Computed values

1. Li2MgTa2Nb2O8 (space group P2/m): r²SCAN shear modulus of elasticity 120 GPa, elastic modulus 293 GPa
2. LiN6TaZr3 (space group C2): r²SCAN shear modulus of elasticity 73 GPa, elastic modulus 194 GPa
3. ordered Zr0.5Ti0.5O2 (space group Pc): r²SCAN+rVV10 shear modulus of elasticity 85 GPa, elastic modulus 224 GPa; vs experimental value: Zr0.5Ti0.5O2 (alloy, Pbcn): Young's modulus 161 GPa (impulse excitation on ceramics of several porosities)
4. DyLaNi3OP3 (space group P4/nmm): r²SCAN shear modulus of elasticity 63 GPa, elastic modulus 163 GPa
5. MnNi2S3 (space group P63/mmc): r²SCAN shear modulus of elasticity 49 GPa, elastic modulus 126 GPa
6. Be2GeP4Sn (space group P2221): r²SCAN shear modulus of elasticity 61 GPa, elastic modulus 148 GPa
7. O4Sr3Y (space group Pm-3m): r²SCAN shear modulus of elasticity 69 GPa, elastic modulus 171 GPa
8. GeHfTe (space group P4/nmm): r²SCAN+D4 shear modulus of elasticity 64 GPa, elastic modulus 157 GPa